Calculated properties

Q: What does r2SCAN give for CdAl2O(BO3)2 [R32]?
A: The atomic volume is 13 Å3/atom.

Task: estimate the HSE06+D3 result for Cd2SeS [P-4m2].
Answer: atomic volume 26 Å3/atom

Q: What does r2SCAN give for sodium iron aluminum oxide (Na4FeAl3O8) [P1]?
A: The atomic volume is 13 Å3/atom.

Experiment gives GaO(OH) (Pnma) a volume of 8.21 Å³/atom (303 K, diffraction).
Task: estimate the r2SCAN result for β-GaO(OH) [Pmn21].
Answer: atomic volume 8 Å3/atom